First-principles data

formula, space group, system, method, result, experiment
tetragonal HgCrO3, P4/mbm, -, PBE+U, V/N 11.6 A^3/atom, -
orthorhombic Sn2GeSiO8, Pmmm, -, GGA-PBEsol, V/N 10.5 A^3/atom, -
rhombohedral scandium(III) oxide, R-3c, -, GGA-PBE, V/N 11.9 A^3/atom, "Sc2O3 (Ia-3): volume 11.89 Å³/atom (296 K, diffraction)"
trigonal ordered WS0.5Se1.5, P-3m1, "ordered, space group P-3m1, 5% unlike pairs", GFN1-xTB (tight binding), energy relative to the P-3m1 ordering with 20% unlike pairs 2.895 meV per atom, -